When BaYCuSe3 (Cmcm, orthorhombic) is calculated with HSE06, the lowest optical phonon frequency at Γ (imaginary shown as negative) is 48.41 cm-1.
We ran PBEsol on IrPtCu2 (P4mm, tetragonal) and found that its mean atomic volume is 13 Å³ per atom.
We ran PET-OMat-S (machine-learned potential) on Nb2TiSiC4 (P3m1, trigonal) and found that its VRH shear modulus G is 57.97 GPa, its Young's modulus (Voigt–Reuss–Hill average) is 156.5 GPa, its elastic stiffness constant C11 is 263.5 GPa, its elastic stiffness constant C12 is 109.9 GPa, its elastic stiffness constant C13 is 143.9 GPa and its elastic stiffness constant C33 is 245.2 GPa.
When NaSrAlH6 (F-43m, cubic) is calculated with PBEsol, the elastic stiffness constant C44 is 27.04 GPa, the νH is 0.212, the polycrystalline P-wave velocity is 5.429 km/s, the vt (polycrystal) is 3.283 km/s and the Debye temperature ΘD from the average sound velocity is 488.2 K.
When MgHfPtZn (F-43m, cubic) (-1.5% isotropic strain within the (001) plane) is calculated with MACE-MPA-0 (machine-learned potential), the strain-induced change in total energy is 3.422 meV atom⁻¹ and the average in-plane normal stress (+ tensile, − compressive) is -2.086 GPa.
When MnPtS4 (P-1, triclinic) is calculated with r2SCAN+rVV10, the VRH shear modulus G is 26.00 GPa, the Young's modulus (Voigt–Reuss–Hill average) is 64.33 GPa, the highest Γ-point phonon frequency of the simulation cell is 355.8 cm-1, the maximum local spin moment is 3.091 μ_B and the νH is 0.237.
We ran PBEsol on NaBiHf2O6 (Imm2) and found that its calculated electronic band gap is 3.0 eV.
We ran PBEsol on Pd4Ni (Immm) and found that its net spin moment is 0.5 μB/atom.
When K3AlGa2Sb3H3 (Cm, monoclinic) is calculated with PBEsol (remark: doubtful), the relative permittivity εr (electronic contribution, averaged over directions) is 8.227 and the direction-averaged n(0) is 2.868.
When Nb5Pb3 (Cmmm, orthorhombic) is calculated with PBEsol, the D(E) averaged from about 0.2 eV below to about 0.2 eV above EF is 0.716 states/eV per atom, the VRH shear modulus G is 33.25 GPa, the Young's modulus (Voigt–Reuss–Hill average) is 92.55 GPa, the νH is 0.392, the polycrystalline P-wave velocity is 4.052 km/s and the vt (polycrystal) is 1.710 km/s.
When CaMn2NAs (Cmcm) is calculated with mBEEF (remark: not the ground state), the net spin moment is 0.7 μB/atom.
In experiments on unstrained MgTiO3 (R-3), the highest zone-centre phonon is 714 cm⁻¹ (powder, 293 K, Raman spectroscopy). We ran PBEsol on LiNbO3-type magnesium titanium trioxide (R3c, rhombohedral) (+2% isotropic strain within the (10-10) plane) (remark: without LO-TO splitting) and found that its maximum zone-center phonon frequency (no LO-TO splitting) is 770 cm-1.
Experiment gives Ga0.75Al0.25As (alloy, F-43m) a band gap of 1.81 eV (film, 300 K, direct, reflectivity). We ran HSE06 on ordered Ga0.75Al0.25As (P-43m, cubic) (lattice parameters set to Ga3AlP4 values) and found that its calculated Eg^dir is 1.915 eV.
We ran r²SCAN on Cd4HgSe5 (I-4m2) and found that its calculated density is 5.987 g/cm3, its mean nearest-neighbour distance is 2.658 Å, its lattice constant a is 4.349 Å, its lattice constant c is 30.66 Å and its ⟨dNN⟩ (Se site, 4-fold coordination) is 2.660 Å.
We ran r²SCAN on Cu2GeSSe2 (Cmc2_1, orthorhombic) (remark: without LO-TO splitting) and found that its maximum zone-center phonon frequency (no LO-TO splitting) is 320 cm-1.
We ran r²SCAN on K2CrOCl5 (Cm, monoclinic) and found that its maximum local spin moment is 1.022 μ_B.
We ran SCAN on KTlO2 (R-3m) and found that its mean atomic volume is 16 Å³ per atom.
When V2WRh (P4/mmm) is calculated with PBEsol, the D(E) averaged from about 0.2 eV below to about 0.2 eV above EF is 1.038 states/eV per atom, the VRH shear modulus G is 92.51 GPa, the Young's modulus (Voigt–Reuss–Hill average) is 247.5 GPa, the elastic stiffness constant C11 is 367.9 GPa, the elastic stiffness constant C12 is 225.7 GPa and the elastic stiffness constant C13 is 175.6 GPa.
We ran RPA@r2SCAN on GeF3 (Fm-3m, cubic) and found that its formation enthalpy is -2.3 eV per atom.
We ran PBEsol on ordered In0.5Al0.5Sb0.25As0.75 (P-4m2, tetragonal) (-1.5% uniaxial deformation along [001]) and found that its mean atomic volume is 27 Å³ per atom.
When ordered InP0.2Sb0.8 (Imm2, orthorhombic) is calculated with PBEsol+D3(BJ), the calculated electronic band gap is 0.0 eV.
We ran optB88-vdW on Au3SbSeTe3 (R3m) and found that its lowest optical phonon frequency at Γ (imaginary shown as negative) is 26.84 cm-1.
When SP2O6F2 (P-3) is calculated with rVV10, the hole effective mass (harmonic mean over directions) is 5.215 mₑ, the VRH shear modulus G is 25.87 GPa, the Young's modulus (Voigt–Reuss–Hill average) is 61.14 GPa, the elastic stiffness constant C11 is 104.5 GPa and the elastic stiffness constant C12 is 16.75 GPa.
We ran MS2 on ScRh2PtB (P4/mmm, tetragonal) (lattice parameters set to ScRh2NiB values) and found that its D(E) averaged from about 0.2 eV below to about 0.2 eV above EF is 0.081 states/eV per atom.